compound, space group, system, functional, atomic volume [Å^3/atom], observed
ordered Cd0.75Hg0.25SbAs0.25P0.75, Cm, -, SOGGA, 22.6, -
rutile HfO2, -, -, DFT (PBEsol), 12.3, HfO2 (P21/c): volume 11.53 Å³/atom (diffraction)
ordered RaBe2As0.5P1.5, Amm2, -, PET-MAD-S 1.6 (machine-learned potential), 19.6, -
DyVO4, I41/amd, -, r2SCAN meta-GGA, 13.3, volume 13.34 Å³/atom (diffraction)
In2Bi2Te5, P-3m1, -, SCAN+rVV10, 31.9, -
ordered Zr3In0.5Ga0.5, Pm-3, -, DFT (PBEsol), 20.9, -
Fe2Co, Cmmm, -, r2SCAN meta-GGA, 11.4, -
Al2B3N5, Imm2, +2% biaxial strain in the (001) plane, DFT (PBEsol), 7.8, -
Ti5W3, P4/mmm, -, r2SCAN+SOC, 16.4, -
CaPdAlSi2, I-4m2, -, r2SCAN meta-GGA, 17.5, -
Li3Te2, P4mm, -, optB88-vdW, 24.5, -
SO3, P2_1/c, +0.75% biaxial strain in the (001) plane, HSE06+D3(BJ), 13.5, unstrained SO3 (P21/c): volume 13.78 Å³/atom (diffraction)
SnPbSeTe, C2, -, HSE06 hybrid DFT, 31.6, -
TlCl2Br, Cm, at 4.5 GPa, rev-vdW-DF2, 25.2, -
RbMg4P3, P4/mmm, -, PET-OMat-S (machine-learned potential), 24.6, -
alpha-Ti, P63/mmc, -, r2SCAN meta-GGA, 17.3, volume 17.64 Å³/atom (diffraction)